Simulation summary

Compound, Space group, Case, observed, Theory, Remark, Result
tetragonal Hg2 Si1 Te4, No. 82, -, -, DFT (r2SCAN), -, r2SCAN electronic dielectric constant 11.37
rhombohedral Al3 Li12 Sn2 Zn3, No. 160, -, -, DFT (r2SCAN), -, "principal plasma energy ratio ħω_p,mid/ħω_p,max 1"
tetragonal As1 Sb1 Th1, No. 129, -, -, r2SCAN+rVV10, -, ρ 8.98 g/cm^3; decomposition energy (negative if stable) -24 meV per atom; cohesive energy (E_coh) 5.24 eV atom⁻¹; electronic DOS g(EF) 0.26 per eV per atom
Rb2MgGeCl6, Pmc21, -, -, "at 0 K, r2SCAN+rVV10", -, largest component of the clamped Pockels tensor 23.69 pm/V; maximum clamped electro-optic figure of merit n³r 140.2 pm/V; max. n³r^S/ε (ε parallel to the field) 12.87 pm/V
trigonal H2 N1 Sc2, No. 164, -, -, anisotropic Eliashberg theory in PBEsol, -, anisotropic Eliashberg Tc 0.0 K
trigonal Ba1 Cu2 S4 Sn1, No. 152, -, band gap 1.96 eV (powder), DFT (r2SCAN), -, calculated smallest direct gap 0.76 eV
hexagonal Al1 K1 O4 Ti1, No. 173, -, -, DFT (r2SCAN), -, heat of formation -3.05 eV atom⁻¹
orthorhombic Cl1 Ga4 P3 S1, No. 62, -, -, r2SCAN+D4, or more, highest hole effective mass in any crystal direction 50 m0
rhombohedral Ba3 O6 U1, No. 148, temperature: 300, -, "Boltzmann equation in PET-OMat, on a structure that the potential relaxed and DFT didn't", -, "proportion of lattice thermal conductivity due to interband phonon tunnelling at room temperature (Boltzmann transport, machine-learned interatomic potential) 10 %; Γ_4ph/Γ_total of heat-carrying modes (300 K, BTE, ML potential) 5 %; cutoff MFP giving half of the total lattice thermal conductivity at room temperature by the BTE with a machine-learned force field 52.2 nm"
tetragonal As2 Ir2 K1, No. 139, -, -, DFT (r2SCAN), -, lowest principal value of ρe-ph at room temperature from the r2SCAN functional 21.67 μΩ·cm; r2SCAN electrical resistivity anisotropy ratio (max/min) 5.89; r2SCAN electron-phonon resistivity at 77 K in the Ziman approximation 5.42 μΩ·cm; temperature coefficient of the phonon-limited resistivity at room temperature in r2SCAN 0.354 % per K; Drude relaxation time at room temperature (r2SCAN) 13.9 fs; ħω_p (r²SCAN) 3.43 eV
tetragonal N1 Te1 Th1, No. 129, -, -, DFT-PBEsol, -, ρ 9.00 g/cm^3; electronic DOS g(EF) 0.26 per eV per atom
orthorhombic Ba1 Nb2 O7 Sr1, No. 36, -, -, DFT (r2SCAN), -, calculated VBM–CBM gap 3.32 eV
CaSn2Ge3Te6, Pm, -, -, rev-vdW-DF2, -, atomic volume 30.7 Å³/atom
rhombohedral Br3 Ge1 K1, No. 161, -, -, r2SCAN+rVV10, -, large-polaron mass m_pol (electrons) 1.568 m0; large-polaron mass m_pol (holes) 0.361 m0; Fröhlich αe 3.46; large electron polaron binding energy 77.5 meV; hole Fröhlich coupling constant α 1.94; binding energy of the large hole polaron 42.0 meV
hexagonal B1 Sn1 Zr2, No. 194, -, -, DFT (r2SCAN), -, magnetic moment 0.00 Bohr magnetons per atom
orthorhombic C1 Y3 Zn1, No. 63, -, -, DFT (r2SCAN), -, ρ 5.00 g/cm^3; decomposition energy (negative if stable) 41 meV per atom; cohesive energy (E_coh) 4.65 eV atom⁻¹; electronic DOS g(EF) 0.69 per eV per atom
tetragonal As1 Cu1 Mg1, No. 129, -, -, hybrid DFT (HSE06), -, calculated VBM–CBM gap 0.21 eV
orthorhombic Ho1 Na1 O6 Ti2, No. 26, -, -, DFT (r2SCAN), without LO-TO splitting, maximum zone-center phonon frequency (no LO-TO splitting) 820 cm⁻¹
RuBe, Cmcm, -, -, time-dependent r2SCAN, -, main EELS peak energy (TDDFT) 25.9 eV
trigonal In9 Mo2 S4, No. 164, -, -, "r2SCAN+rVV10, from the Fermi surface", -, mean intraband plasma frequency 6.17 eV
tetragonal Cu1 In1 P4 Si2, No. 82, -, -, DFT (r2SCAN), -, calculated VBM–CBM gap 1.17 eV
hexagonal Bi1 In1 Tl1, No. 194, -, -, DFT-PBEsol, -, ω_log 5.1 meV; London magnetic penetration depth of the defect-free crystal 48 nm; ξ0 (clean limit) 138 nm; Fermi-surface variation of the superconducting energy gap Δ 29 %; electron–phonon coupling constant times mean square phonon energy 43 meV²
alpha-PbO2-type MgF2, -, -, MgF2 (P42/mnm): band gap 12.4 eV (reflectance), hybrid DFT (HSE06), -, calculated VBM–CBM gap 9.66 eV
La3SbO7, Cmcm, -, -, DFT (r2SCAN), -, low-frequency dielectric constant 30.1
cubic Br1 O1 Rb3, No. 221, -, -, r2SCAN+rVV10, -, atomic volume 31.9 Å³/atom
trigonal Bi2 O6 Sn1 Tl2, No. 147, -, -, hybrid DFT (HSE06), -, calculated smallest direct gap 3.16 eV; calculated E_gap with SO coupling 2.15 eV
orthorhombic Cd1 Ir2 O6 Pd1, No. 65, -, -, DFT (r2SCAN), -, atomic volume 11.6 Å³/atom
monoclinic Se4 W1, No. 8, -, -, hybrid DFT (HSE06), -, calculated VBM–CBM gap 1.43 eV
zinc-blende InP, F-43m, -, -, "r2SCAN+rVV10 with independent particles and G0W0's gap, where absorption reaches 1 per μm", -, photon energy at which the absorption coefficient reaches 1 μm⁻¹ 1.49 eV
LaCo2SiB, I4mm, -, -, DFT (r2SCAN), -, decomposition energy (negative if stable) 59 meV per atom; electronic DOS g(EF) 0.48 per eV per atom
rhombohedral Ag1 Ga1, No. 166, -, -, DFT-PBEsol, -, heat of formation -0.03 eV atom⁻¹
RhAsSe, P213, -, -, r2SCAN+rVV10, without LO-TO splitting, maximum zone-center phonon frequency (no LO-TO splitting) 279 cm⁻¹